DFT results

- SnPb4S3Se2 (space group Imm2, orthorhombic): PET-OMat-S (machine-learned potential) ΔEf -0.52 eV atom⁻¹
- PdCo8 (space group I4/mmm): EAM (force field) elastic stiffness coefficient c44 91.63 GPa, isotropic Poisson ratio (VRH) 0.353, longitudinal acoustic velocity (polycrystalline average) 5.224 km/s, polycrystalline shear wave velocity 2.491 km/s, elastic Debye temperature θD 367.7 K
- Al9WNbTi (space group Fmm2, orthorhombic): PET-OMAD-S (machine-learned potential) volume 15.2 Å³/atom
- PtHfS4 (space group P-3m1, trigonal): MN12-SX calculated direct band gap 2.226 eV
- AlGaZn2Ca (space group Imm2, orthorhombic): DFT (PBEsol) bulk elastic modulus 67 GPa
- ordered AlAs0.2Sb0.8 (space group R3m, rhombohedral), pressurized to 1 GPa: DFT (r2SCAN) lattice parameter a 4.279 angstrom, unit-cell parameter c 52.44 angstrom, volumetric mass density 4.174 g/cc, mean nearest-neighbour (NN) spacing 2.595 angstrom, minimum distance from As to its nearest neighbors 2.457 angstrom, largest As–ligand distance in the first coordination shell 2.567 angstrom
- HfSe2 (space group R-3m, rhombohedral), +1.5% biaxial strain parallel to (0001): HSE06+D3 lattice parameter a 3.793 angstrom, unit-cell parameter c 19.34 angstrom, volumetric mass density 6.956 g/cc, mean nearest-neighbour (NN) spacing 2.672 angstrom, minimum distance from Se to its nearest neighbors 2.672 angstrom, largest Se–ligand distance in the first coordination shell 2.672 angstrom; vs experimental value: unstrained HfSe2 (P-3m1): density 7.46 g/cm³
- La2NiO2 (space group I4/mmm): DFT (PBEsol) (remark: doubtful: the cell's symmetry or starting geometry may have kept it from a lower structure; without LO-TO splitting) ω_max(Γ) 303 cm^-1
- NiLa2As2 (space group I4/mmm, tetragonal): HSE12 calculated band gap 0.00 eV
- Ta2O5 (space group C2/m, monoclinic): HISS+SOC (remark: doubtful: a label or description may not fit the structure that was computed) calculated band gap 5.50 eV; vs experimental value: Ta2O5 (phase not stated): band gap 3.9 eV
- CaGeI4 (space group C2/m, monoclinic): vdW-DF2 (remark: without LO-TO splitting) ω_max(Γ) 185 cm^-1
- Rb2PdClF2Br (space group Amm2): TPSS calculated band gap 1.62 eV
- ordered Mg0.125Cd0.5Hg0.375S (space group P3m1, trigonal): PET-MAD-S 1.6+D3(BJ) (machine-learned potential) ΔEf -0.74 eV atom⁻¹
- Ag2RhTi (space group I4/mmm, tetragonal), pressurized to 3 GPa: hybrid DFT (HSE06) softest optical mode frequency at q = 0 (negative if unstable) -59.20 cm^-1
- VSe (space group Pnma, orthorhombic): DFT-LDA density of states within about 0.4 eV of the Fermi energy 0.900 states/eV per atom
- HfGeSi2O8 (space group Immm, orthorhombic): DFT (r2SCAN) ΔEf -2.68 eV atom⁻¹
- LaPdPb2Si (space group I4mm): hybrid DFT (HSE06) (remark: without LO-TO splitting) ω_max(Γ) 356 cm^-1
- Pt3Ca2Si (space group R-3m, rhombohedral): DFT (PBEsol) elastic stiffness coefficient c33 237.0 GPa, elastic stiffness coefficient c44 35.60 GPa, isotropic Poisson ratio (VRH) 0.314, longitudinal acoustic velocity (polycrystalline average) 4.450 km/s, polycrystalline shear wave velocity 2.317 km/s, elastic Debye temperature θD 296.8 K
- B19 PtTi: DFT (r2SCAN) density of states within about 0.2 eV of the Fermi energy 0.864 states/eV per atom, average Fermi velocity 3.682 10⁵ m/s
- In3AuBa2 (space group Cm, monoclinic): DFT (r2SCAN) softest optical mode frequency at q = 0 (negative if unstable) 31.45 cm^-1
- PbB2ZrS5O (space group P1, triclinic): SevenNet-l3i5 (machine-learned potential) bulk elastic modulus 31 GPa
- AuCu (space group Pm-3m): MACE-MPA-0 (machine-learned potential) volume 15.1 Å³/atom; vs experimental value: AuCu (P4/mmm): volume 14.39 Å³/atom (diffraction)
- Be5Hg3S5Se3 (space group P3m1, trigonal): DFT (r2SCAN) calculated band gap 0.00 eV
- In4NP3 (space group P3m1, trigonal): DFT (PBEsol) (remark: without LO-TO splitting) ω_max(Γ) 497 cm^-1